Task: estimate the PET-OMat-S (machine-learned potential) result for the (010) facet of orthorhombic NiGe in Pnma, No. 62 (6.9 Å film).
Answer: surface energy 1.4 J/m²

Task: estimate the vdW-DF-C09 result for substitutional N on the S site (N_S) in rock-salt SrS in Fm-3m, No. 225 (1 in 16).
Answer: net spin moment of the cell 1 μB and largest spin moment on one atom 0.743 μB

Task: estimate the PET-OMAD-S (machine-learned potential) result for Bi substituting for W in WMoTe4 in P21/m (1 in 4) (remark: doubtful: it includes the strain energy of another functional's geometry).
Answer: substitution energy 1.9 eV

Task: estimate the PBE+D3(BJ) result for ordered Sn0.5Ge0.5Se2 in P2/m, No. 10.
Answer: volume 24 Å³ per atom

Q: What does GGA-PBEsol give for antiperovskite PbCa3O in Pm-3m, No. 221?
A: The bulk modulus is 57 GPa.

Q: What does PBEsol+D3(BJ) give for the (11-20) facet of ordered Cd0.5Zn0.5Te in R3m, No. 160 (6.8 Å film) (remark: doubtful: it includes the strain energy of another functional's geometry)?
A: The surface energy is 0.5 J/m².

Q: What does PET-OMat-S (machine-learned potential) give for Bi substituting for Pb in PbZnS2 in R-3m (under -4.5% of biaxial strain in the (0001) plane (on the ordered crystal's own axes), 1 in 8) (remark: doubtful: it includes the strain energy of another functional's geometry)?
A: The substitution energy is 0.4 eV.

Task: estimate the LDA result for L10 CuNi (remark: doubtful).
Answer: density of states within about 0.2 eV of the Fermi level 1.137 states/eV per atom

Task: estimate the BLYP result for the (010) facet of Nb2SC in Imm2, No. 44 (9.5 Å film) (remark: doubtful: it includes the strain energy of another functional's geometry).
Answer: surface energy 1.8 J/m²

Q: What does AM05 give for Ag3Ca3P2As in P-62m, No. 189?
A: The computed band gap is 0.0 eV.

Q: What does SevenNet-l3i5 (machine-learned potential) give for the (010) surface of Mg2STe in Cm (10.8 Å film)?
A: The surface energy is 0.3 J/m².

Q: What does GGA-PBEsol give for the (111) facet of L12 Zn3Mn (6.6 Å film) (remark: not the ground state; doubtful: it includes the strain energy of another functional's geometry)?
A: The surface energy is 1.4 J/m².

Q: What does LDA give for the (0001) facet of β-Si3N4 in P63/m, No. 176 (7.3 Å film)?
A: The ionization potential is 6.1 eV.

Task: estimate the HSE06@PBE result for the (0001) surface of α-quartz SiO2 in P3121 (10.9 Å film).
Answer: ionization potential 9.8 eV
In the lab, SiO2 (amorphous) shows an ionisation energy of 9.4 eV.

Q: What does GGA-PBEsol give for Ga substituting for Si in diamond cubic Si in Fd-3m (1 in 54) (remark: doubtful)?
A: The substitution energy is 0.7 eV.

Q: What does PW91 give for Ga5InP3Sb2As in Pm, No. 6?
A: The energy of mixing from InGa5P3As3 and InGa5P3Sb3 in the Pm structure is 2.845 meV/atom.

Task: estimate the r²SCAN result for the (111) surface of NiSi2 in Fm-3m (6.3 Å film).
Answer: work function 4.6 eV
In the lab, NiSi2 (Fm-3m) shows a work function of 5.03 eV.

Q: What does GGA-PBE give for the (111) facet of Mg3P2 in Pn-3m, No. 224 (3.5 Å film)?
A: The ionization potential is 4.2 eV.

Task: estimate the LDA result for the (001) facet of NbTa2C3 in Immm, No. 71 (14.3 Å film).
Answer: computed band gap 0.0 eV

Q: What does GGA-PBEsol give for the (100) facet of TaYO4 in P21, No. 4 (10.2 Å film)?
A: The mean distance to the nearest neighbour is 2.000 Å, the distance between the film's outermost nuclei is 9.574 Å and the shortest distance between two atoms is 1.845 Å.

Task: estimate the GGA-PBEsol result for In2GaP2As in I-4m2.
Answer: volume 24 Å³ per atom

Task: estimate the GGA-PBEsol result for the (001) facet of NiKS2 in C2/c, No. 15 (10.2 Å film).
Answer: work function 4.8 eV

Task: estimate the r²SCAN result for NbVO5 in C2/m, No. 12.
Answer: volume 13 Å³ per atom

Q: What does rSCAN give for ordered Hg0.5Zn0.5Te in P3m1, No. 156 (remark: doubtful: it includes the strain energy of another functional's geometry)?
A: The energy of formation is -0.4 eV per atom.

Task: estimate the HSE06 result for an atomically thin sheet of SnGeSSe in Pm, No. 6 (1 layer).
Answer: computed band gap 1.9 eV

Q: What does GGA-PBE give for a (001) slab of Al3Ag2 (about 10 Å thick (on the ordered crystal's own axes), with Ga for the outermost Al)?
A: The work function is 4.2 eV.

Q: What does HSE06@PBE give for a neutral Te vacancy (V_Te) (site 1 of 3) in MoWSeTe3 in P3m1, No. 156 (24-atom cell) (remark: doubtful)?
A: The computed widest gap near the Fermi level is 0.635 eV.

Q: What does LDA give for a neutral Li vacancy (site 3 of 3) in layered Li2MnO3 in C2/m (36-atom cell)?
A: The mean outward shift of the defect site's first shell of neighbours is 0.044 Å and the largest shift of a host atom is 0.097 Å.

Task: estimate the GGA-PBE result for GaAl2InO6 in R3, No. 146.
Answer: density 5.556 g/cm³, mean distance to the nearest neighbour 1.926 Å, lattice constant a 5.066 Å, lattice constant c 13.49 Å, mean distance from Al to its 6 nearest neighbours 1.955 Å and mean distance from Ga to its 6 nearest neighbours 2.034 Å

Task: estimate the PW91 result for a neutral O vacancy (next to 2 Ge and 1 Ti) in HfTiGe2O8 in Immm (36-atom cell).
Answer: computed widest gap near the Fermi level 0.555 eV and computed gap between filled and empty levels 0.497 eV

Task: estimate the GGA-PBEsol result for the (0001) surface of MnFe2 in P-3m1 (11.9 Å film) (remark: doubtful).
Answer: net moment 1.4 μB per atom

Task: estimate the HSE06@PBE result for the (100) facet of orthorhombic MgGeN2 (11.1 Å film).
Answer: computed smallest direct gap 2.545 eV
Experimentally, MgGeN2 (Pna21) has a band gap of 4.28 eV (film, optical transmittance).